Simulation summary

When Pt2Pd3 [C2/m] is calculated with MACE-MPA-0 (machine-learned potential), the volume per atom is 15.5 Å^3/atom.
When Al5GaN6 [C2/m] is calculated with DFT (PBEsol), the volume per atom is 8.5 Å^3/atom.
When Cu3TaSe2S2 [Cmm2] is calculated with DFT (PBE), the volume per atom is 22.6 Å^3/atom.
When SnBiSbTe4 [R3m] is calculated with rev-vdW-DF2, the volume per atom is 33.4 Å^3/atom.
We ran DFT (PBEsol) on wurtzite Si0.5Ge0.5 and found that its volume per atom is 21.4 Å^3/atom.
When ordered Hf0.5Ti0.5C [P3m1] is calculated with DFT-LDA, the volume per atom is 13.0 Å^3/atom.
We ran MACE-MPA-0 (machine-learned potential) on NaLiTa2O6 [R3] and found that its volume per atom is 12.5 Å^3/atom.
When OsRuAl4 [C2/m] is calculated with DFT (PBE), the volume per atom is 14.1 Å^3/atom.
We ran r2SCAN meta-GGA on hcp zinc metal (remark: doubtful: the k-mesh, or the interpolation on it, may be too coarse) and found that its volume per atom is 14.4 Å^3/atom. Measurements on it find a volume of 15.21 Å³/atom (diffraction).
When Ge2SiCN4O2 [P1] is calculated with SevenNet-l3i5 (machine-learned potential), the volume per atom is 11.5 Å^3/atom.
When SrIn2Ag [P4/mmm] is calculated with MACE-MPA-0 (machine-learned potential), the volume per atom is 26.6 Å^3/atom.
We ran MACE-MPA-0 (machine-learned potential) on Cd2V2O7 [C2/m] and found that its volume per atom is 15.0 Å^3/atom. Measurements on Cd2V2O7 (P-1) find a volume of 12.79 Å³/atom (296 K, diffraction).
We ran DFT (PBE) on HfNi2Si2 [I4/mmm] and found that its volume per atom is 13.6 Å^3/atom.
We ran Stillinger-Weber (force field) on ZnCd3S3Se [Cm] and found that its volume per atom is 24.2 Å^3/atom.
We ran rigid-ion Morse (force field) on MgZn3O4 [P-43m] and found that its volume per atom is 11.8 Å^3/atom.
We ran PET-OMat-S (machine-learned potential) on Fe4Cu2PtNi [Amm2] and found that its volume per atom is 12.3 Å^3/atom.
We ran DFT (PBEsol) on Si (elemental silicon) [C2/m] and found that its volume per atom is 20.9 Å^3/atom. In the lab, Si (Fd-3m) shows a volume of 20.02 Å³/atom (300 K, diffraction).
We ran MACE-MPA-0+D3(BJ) (machine-learned potential) on InGaP6O18 [P1] and found that its volume per atom is 12.8 Å^3/atom.
We ran DFT (PBE) on alpha-Ga2O3 [R-3c] and found that its volume per atom is 10.1 Å^3/atom. Experimentally, Ga2O3 (C2/m) has a volume of 10.44 Å³/atom (273 K, diffraction).
We ran MACE-MPA-0 (machine-learned potential) on BaCaTi2O6 [Cm] and found that its volume per atom is 12.7 Å^3/atom.
We ran SevenNet-0 (machine-learned potential) on TiO2 [P6222] and found that its volume per atom is 20.1 Å^3/atom. When TiO2 (P42/mnm) is measured, the volume is 10.38 Å³/atom (diffraction).
When Cs4PBr [R-3m] is calculated with DFT (PBE), the volume per atom is 54.3 Å^3/atom.
When TiVMnFe [P4mm] is calculated with DFT (PBEsol), the volume per atom is 11.9 Å^3/atom.
We ran MACE-MPA-0 (machine-learned potential) on orthorhombic nickel monogermanide [Pnma] and found that its volume per atom is 13.7 Å^3/atom. When it is measured, the volume is 13.40 Å³/atom (diffraction).